Calculated properties

We ran PET-OMat-S (machine-learned potential) on HgRhF6 (R-3) (remark: without LO-TO splitting) and found that its top zone-centre optical mode is 543 cm⁻¹. When LiO (P42/mnm) is calculated with PET-OMat-S (machine-learned potential) (remark: without LO-TO splitting), the top zone-centre optical mode is 841 cm⁻¹. Measurements on LiO (P63/mmc) find a highest zone-centre phonon of 790 cm⁻¹ (powder, Raman). When SrPt4O8 (R-3m) (fixed SrNi4O8 cell) is calculated with MACE-MPA-0 (machine-learned potential) (remark: without LO-TO splitting), the top zone-centre optical mode is 574 cm⁻¹. We ran r²SCAN on InAl2PAs2 (Imm2) (P = 0.5 GPa) (remark: without LO-TO splitting) and found that its top zone-centre optical mode is 434 cm⁻¹. We ran rVV10 on NbSn2PtSe8 (P2/m) (remark: without LO-TO splitting) and found that its top zone-centre optical mode is 202 cm⁻¹. We ran EAM (force field) on TaCu3 (Fm-3m) (remark: without LO-TO splitting) and found that its top zone-centre optical mode is 237 cm⁻¹. When LaVO4 (I41/a) (P = 1.5 GPa) is calculated with GGA-PBEsol (remark: without LO-TO splitting), the top zone-centre optical mode is 841 cm⁻¹. When LaVO4 (P21/c) at ambient pressure is measured, the highest zone-centre phonon is 882 cm⁻¹ (single crystal, polarized Raman). We ran PET-MAD-S 1.6 (machine-learned potential) on Cs2Ta2TeSSe4 (P1) (remark: without LO-TO splitting) and found that its top zone-centre optical mode is 418 cm⁻¹. When chalcopyrite CuAlS2 is calculated with LDA (remark: without LO-TO splitting), the top zone-centre optical mode is 445 cm⁻¹. Experiment gives CuAlS2 (I-42d) a highest zone-centre phonon of 446 cm⁻¹ (single crystal, 300 K, Raman scattering). When HfPd6In (P4/mmm) is calculated with PET-OMat-S (machine-learned potential) (remark: without LO-TO splitting), the top zone-centre optical mode is 188 cm⁻¹. We ran PET-MAD-S 1.6+D3(BJ) (machine-learned potential) on CaZn2S2Te (P3m1) (remark: without LO-TO splitting) and found that its top zone-centre optical mode is 327 cm⁻¹. We ran GGA-PBEsol on ordered AlGe0.5Si0.5 (Cm) (remark: without LO-TO splitting) and found that its top zone-centre optical mode is 306 cm⁻¹.